Computed values

Calculations on HgCd$_{2}$S$_{2}$Se in P3m1 ((0001) in-plane biaxial strain of -0.8%) with HSE06 yield a calculated min. direct gap of 1.173 eV.

As measured, ZnS (P63mc) has a band gap of 3.85 eV (4H). Calculations on 4H-ZnS in P6$_{3}$mc with HSE06@PBE yield a calculated min. direct gap of 3.450 eV.

With PBE0@PBE, we obtain for LaYAlGaO$_{6}$ in R3 (+3% biaxial strain in (0001), no Poisson relaxation) a calculated min. direct gap of 6.021 eV.

Experiment gives unstrained InS (Pnnm) a smallest direct gap of 2.45 eV (single crystal, 290 K, electroreflectance). Calculations on InS in I4/mcm (-0.75% axial strain in the [001] direction) with HSE06@PBE yield a calculated min. direct gap of 0.751 eV.

Calculations on HfSn$_{3}$O$_{8}$ in Pm (+1.6% axial strain along [100] at fixed cross-section) with PBE0 yield a calculated min. direct gap of 4.709 eV.

Calculations on rock-salt GeTe with PBEsol+SOC (remark: doubtful: the gap is so narrow that the bands may be crossed or inverted) yield a calculated min. direct gap of 0.060 eV.

Experiment gives BaSrTi2O6 (alloy, Pm-3m) a smallest direct gap of 3.96 eV (film, optical transmittance). Calculations on BaSrTi$_{2}$O$_{6}$ in P4/mmm with GW (G₀W₀@PBEsol) yield a calculated min. direct gap of 3.256 eV.

With HSE06@PBE, we obtain for Li2SrNb2O7 in I4/mmm (+1.5% uniaxial strain along [001]) a calculated min. direct gap of 3.950 eV.